Crystal, Symmetry, System, Method, Remark, Result, measured
rhombohedral KHoSe2, "R-3m, no. 166", -, r2SCAN+rVV10, 4f moments left out, net spin moment 0.00 Bohr magnetons per atom, -
PtGeS, Pca21, -, derived from a search for surface states (r2SCAN), -, surface-to-bulk band gap ratio (semilocal DFT) 64 %, -
orthorhombic MnFe4Si3, "Amm2, no. 38", -, DFT-r2SCAN, -, lowest E_f (antisite pair) -0.23 eV, -
cubic MgCd3Te4, "P-43m, no. 215", Sb replacing Te, "the study of a defect (r2SCAN+rVV10, along one configuration coordinate)", -, full width at half-maximum (FWHM) of the defect-related PL band at 300 K 0.33 eV; Huang-Rhys factor of the defect 16.2, -
Ta3Al2C, P4132, interstitial P, DFT-r2SCAN, with the framework broken, binding energy for single-P insertion -4.33 eV, -
orthorhombic YMnAl, "Imma, no. 74", (103) face, DFT-r2SCAN, -, specific surface energy 1.41 J/m^2, -
hexagonal Zr4SiC3, "P63/mmc, no. 194", (10-12) face, DFT-r2SCAN, -, specific surface energy 2.30 J/m^2, -
monoclinic RbAlTi3O8, "Cm, no. 8", -, DFT-r2SCAN, -, calculated density 4.28 g/cc; decomposition energy (negative if stable) 21 meV per atom; E_coh per atom 6.35 eV per atom, -
AgGaTeS, Cc, As on S's site, "the study of a defect (r2SCAN+rVV10, against HSE06's band edges)", -, "formation energy of the defect with the Fermi level at mid-gap, under growth conditions that favour it 0.58 eV", -
monoclinic Cu2CdSnSe3S, "Cm, no. 8", -, DFT-r2SCAN, -, calculated density 5.51 g/cc; decomposition energy (negative if stable) 13 meV per atom; E_coh per atom 3.30 eV per atom, -
hexagonal lithium iodide (LiI), "P63mc, no. 186", -, "r2SCAN+rVV10, averaged at 300 K", -, average hole effective mass 1.93 m_e, -
monoclinic Cr3Ni7, "C2/m, no. 12", (40-1) face, DFT-r2SCAN, -, WF 4.21 eV, -
tetragonal CaFeSi, "P4/nmm, no. 129", -, DFT-r2SCAN, -, average formation energy E_f for a vacancy set 1.86 eV, -
thortveitite-type cadmium pyrovanadate, -, (001) face, DFT-r2SCAN, -, specific surface energy 0.64 J/m^2, -
orthorhombic CuInSnS4, "Imma, no. 74", -, r2SCAN+rVV10, -, formation energy from the elements -0.61 eV per atom, -
tetragonal YPt2Al2, "P4/nmm, no. 129", -, DFT-r2SCAN, -, V/N 18.2 Å^3/atom, -
tetragonal LuY3In4(AsO4)8, "I-42m, no. 121", -, B3LYP, -, V/N 12.9 Å^3/atom, -
RbAs, P212121, -, DFT-r2SCAN, -, V/N 35.0 Å^3/atom, volume 34.27 Å³/atom (diffraction)
hexagonal Nb2SiC, "P63/mmc, no. 194", no spin, DFT-r2SCAN, -, formation energy from the elements -0.61 eV per atom, -
tetragonal CaNi9Si2, "I41/amd, no. 141", -, DFT-r2SCAN, -, V/N 12.0 Å^3/atom, -
Ti6GaC, R-3, dilute Cu solute, DFT-r2SCAN, -, E_sol(Cu) 0.08 eV; enthalpy of dissolution per Cu atom at saturation 0.43 eV; Cu-induced volume change per dopant atom -1.9 Å³; ΔH_sol(saturation) − ΔH_sol(elemental reference) 0.35 eV, -
orthorhombic Mg40Zn7SnN32, "Imm2, no. 44", (010) face, DFT-r2SCAN, -, valence band maximum below the vacuum level 3.37 eV, -
orthorhombic Ca3Au3In, "Pnma, no. 62", (201) face, DFT-PBEsol, -, specific surface energy 0.86 J/m^2, -
rhombohedral C3A (Ca3Al2O6), "R-3, no. 148", -, DFT-r2SCAN, -, formation energy from the elements -3.24 eV per atom, "Ca3Al2O6 (Pa-3): formation enthalpy -3.38 eV/atom (298 K, thermochemical tables)"
rhombohedral Gd6WO12, "R-3, no. 148", -, "a learned potential, on slabs that it relaxed and DFT didn't", -, "average surface energy of the equilibrium crystal shape from slabs relaxed with a machine-learned potential rather than DFT 1.07 J/m^2; fractional contribution of the dominant facet family to the Wulff surface area, using MLFF-relaxed rather than DFT-relaxed slabs 64 %; equilibrium morphology flatness from MLFF-optimised slabs without DFT re-optimisation 1.11; Wulff shape elongation (MLIP-relaxed slabs, no DFT relaxation) 1; sphericity of the equilibrium crystal shape from slabs relaxed with a machine-learning potential rather than DFT 0.862", -
orthorhombic Mg6GaGe2, "Immm, no. 71", -, DFT-r2SCAN, -, shear modulus G 39 GPa; Young's modulus E 94 GPa, -
Pd2ZrIn, Fm-3m, -, DFT-r2SCAN, -, calculated density 9.76 g/cc; decomposition energy (negative if stable) -28 meV per atom; E_coh per atom 4.82 eV per atom; total DOS at the Fermi energy 0.65 per eV per atom, -
L12 ScIr3, -, (110) face, DFT-r2SCAN, -, WF 4.42 eV, -
hexagonal Er2PdAl3, "P63/mmc, no. 194", -, DFT-r2SCAN, -, shear modulus G 65 GPa; Young's modulus E 159 GPa, -
cubic SrVO3, -, neutral missing O atom, DFT-r2SCAN, -, net magnetic moment of the vacancy supercell relative to the pristine supercell 2.03 μ_B, -
Y2Ge3, P-1, -, DFT-r2SCAN, -, formation energy from the elements -0.80 eV per atom, -
orthorhombic Fe5Co, "Cmmm, no. 65", (151) face, DFT-r2SCAN, -, WF 4.44 eV, -